Calculated properties

PET-MAD-S 1.6 (machine-learned potential) gives rhombohedral PtRu (R-3m) (-0.5% biaxial strain in the (0001) plane) (remark: without LO-TO splitting) an ω_max(Γ) of 226 cm^-1.
DFT (PBEsol) gives Ge2ZrSiO6 (Pmm2) a harmonic mean of the directional hole effective masses of 0.585 m_0.
DFT (r2SCAN) predicts that La2NiO4 (Fmmm) (+1.5% shear strain between [110] and [001]) has a magnetic moment per atom of 0.00 Bohr magnetons per atom.
DFT-LDA gives monoclinic MoW2GeSi5 (Cm) (remark: doubtful: it includes the strain energy of another functional's geometry) a formation energy of -0.39 eV per atom.
DFT (r2SCAN) gives cubic ZrHfLaNaO6 (F-43m) a CBM effective mass of 2.85 m_0.
DFT (PBEsol) predicts that rhombohedral CuHP2O6 (R32) has a crystallographic density D_x of 5.029 g cm⁻³, an average nearest-neighbor distance of 1.700 Å, a unit-cell edge length a of 4.585 Å, a lattice parameter c of 12.11 Å and an average of the 3 shortest interatomic distances from the Cu site of 1.861 Å.
DFT (r2SCAN) predicts that tetragonal NiIrMn6N2 (P4/mmm) has an atomic volume of 10.1 Å3/atom.
LDA (VWN) gives monoclinic Ta3Hf2C5 (C2/m) a DOS near E_F (about ±0.2 eV) of 0.271 states/eV per atom.
rigid-ion Morse (force field) gives rhombohedral BTO (R3m) (-1% uniaxial strain along [0001]) (remark: doubtful) a strain energy per atom of 1.248 meV per atom and a longitudinal stress in uniaxial tension (+) or compression (−) of -3.130 GPa.
BLYP predicts that trigonal GaAgOS (P3m1) (at 7.5 GPa) (remark: doubtful) has a Fermi-surface average of v_F of 2.893 10⁵ m/s.
In experiments on unstrained AlN (P63mc), the volume is 10.43 Å³/atom (diffraction). MEAM (force field) predicts that zinc-blende aluminum nitride (+1% uniaxial strain along [001]) has an atomic volume of 10.4 Å3/atom.
DFT (PBE) predicts that monoclinic Cd2Pb8S5Te5 (Cm) has a formation energy of -0.42 eV per atom.
CHGNet 0.3.0 (machine-learned potential) gives tetragonal cupric oxide (CuO) (P42/mmc) (+2.4% uniaxial strain along [001], other dimensions held) a strain energy per atom of 4.716 meV per atom and a longitudinal stress in uniaxial tension (+) or compression (−) of 5.634 GPa.
DFT (PBE) predicts that a two-dimensional structure of Bi2Sb2STe5 (remark: doubtful) has an ionization energy of 5.44 eV.
Experimentally, MgTiO3 (R-3) has a band gap of 3.7 eV (298 K). GW (G0W0 from PBE) predicts that tetragonal magnesium titanate (MgTiO3) (P4mm) has a theoretical lowest direct bandgap of 5.078 eV.
rev-vdW-DF2 predicts that a two-dimensional structure of germanium telluride (GeTe) has an electron affinity (EA) of 3.55 eV.
Experimentally, unstrained Y2O3 (Ia-3) has a band gap of 5.6 eV (approximate). PBE0@PBE gives monoclinic yttria (Y2O3) (P21/m) (-0.75% biaxial strain in the (010) plane) a theoretical electronic band gap of 5.28 eV.
DFT (r2SCAN) predicts that cubic Au8Ca3 (Im-3m) (at 6 GPa) has a unit-cell edge length a of 9.705 Å, a crystallographic density D_x of 12.32 g cm⁻³, an average nearest-neighbor distance of 2.815 Å, a minimum first-shell coordination distance d_min of Ca of 3.039 Å, a maximum first-shell bond length around calcium of 3.445 Å and a relative volume variation of -7.346 %.
DFT (PBEsol) predicts that MnAu (Pm-3m) (remark: not the ground state) has an atomic volume of 15.9 Å3/atom.
DFT (PBE) predicts that trigonal PtSeTe (P3m1) has a DOS near E_F (about ±0.2 eV) of 0.335 states/eV per atom and a Fermi-surface average of v_F of 5.486 10⁵ m/s.
PBE+D3(BJ) predicts that orthorhombic SbVCl4I4 (Pmmm) has an atomic volume of 30.2 Å3/atom.
HSE06@PBE gives monoclinic SnGe3S2Se2 (Pm) (-0.8% biaxial strain in the (001) plane) a theoretical lowest direct bandgap of 1.559 eV.
DFT (PBEsol) predicts that orthorhombic Ga2In2PAs2Sb (Pmm2) (+0.8% uniaxial strain along [001]) has a strain energy per atom of 0.280 meV per atom and a longitudinal stress in uniaxial tension (+) or compression (−) of 0.460 GPa.
BLYP predicts that a two-dimensional structure of InSbTe3 (remark: doubtful) has an electron affinity (EA) of 4.43 eV.
DFT (r2SCAN) predicts that tetragonal strontium magnesium tungstate (Sr2MgWO6) (I4/m) (+1% uniaxial strain along [001]) has an atomic volume of 12.4 Å3/atom.
PET-MAD-S 1.6 (machine-learned potential) predicts that WPtS2Te2 (Cm) has a formation energy of -0.40 eV per atom.
SCAN gives cubic AgCo2Ta (Fm-3m) (on the lattice of TaRu2Ag) a magnetic moment per atom of 0.85 Bohr magnetons per atom.
MACE-MPA-0 (machine-learned potential) predicts that Ga3P2N (Cmc21) (+2.4% uniaxial strain along [001]) has a strain energy per atom of 4.395 meV per atom and a longitudinal stress in uniaxial tension (+) or compression (−) of 3.371 GPa.
rev-vdW-DF2 gives CdSnO2 (P4/nmm) a DOS near E_F (about ±0.2 eV) of 0.189 states/eV per atom.
DFT (PBE) predicts that B2 AuMg (Pm-3m) (+3.6% uniaxial strain along [001], other dimensions held) has a minimum optical phonon frequency ω_min at the Γ point (imaginary modes negative) of 171.5 cm^-1.
rev-vdW-DF2 gives orthorhombic MoW2TaTe8 (Pmm2) an atomic volume of 25.7 Å3/atom.
As measured, WSe2 (P63/mmc) has a volume of 20.26 Å³/atom (diffraction). DFT-LDA predicts that 2H-WSe2 (P63/mmc) has an atomic volume of 19.5 Å3/atom.